crystal; symmetry; case; method; remark; result; experimental value
MoSi2-type Au2Al; -; +1.6% [110] uniaxial strain; PET-OMat-S (machine-learned potential); -; lowest optical phonon at the zone centre (negative if imaginary) 69.08 cm⁻¹; -
BaSn2; P-3m1; -; HSE12s; -; volume 36 Å³/atom; volume = 34.65 Å³/atom (293 K, diffraction)
ordered Hf0.25Zr0.25Ti0.5N; I4/mmm; -; PBEsol; -; bulk modulus 281 GPa; -
GeSi7; Cmm2; -; HSE06; doubtful: it includes the strain energy of another functional's geometry; energy of formation 0.1 eV/atom; -
TiPdCu; I4mm; -; HSE06; -; calculated band gap 0.0 eV; -
K2LiScBr6; I4/m; -; r²SCAN; -; "lattice constant a 7.353 Å; lattice constant c 10.98 Å; density 3.412 g/cm³; mean distance to the nearest neighbour 2.802 Å; mean distance from Br to its 2 nearest neighbours 2.695 Å"; -
AgCuZnSiSe4; I-4; ε_biax = +1% in the (100) plane; PET-MAD-S 1.6 (machine-learned potential); -; "energy relative to the unstrained cell 0.841 meV/atom; mean in-plane stress, positive in tension 0.619 GPa"; -
MgIrSb; F-43m; -; PBEsol; -; bulk modulus 120 GPa; -
TiMo5; P4/mmm; -; PET-MAD-S 1.6 (machine-learned potential); -; energy of formation -0.1 eV/atom; -
AuAlS2; R-3m; -; rMGGAC; doubtful; hole mass (harmonic mean over directions) 0.656 m_e; -
ordered Ta0.5Nb0.5WC; Pm; -; LDA; doubtful: it includes the strain energy of another functional's geometry; energy of formation -0.4 eV/atom; -
Ni4BC; P4/mmm; cell parameters taken from Ag4BC; r²SCAN; -; lowest optical phonon at the zone centre (negative if imaginary) -295.5 cm⁻¹; -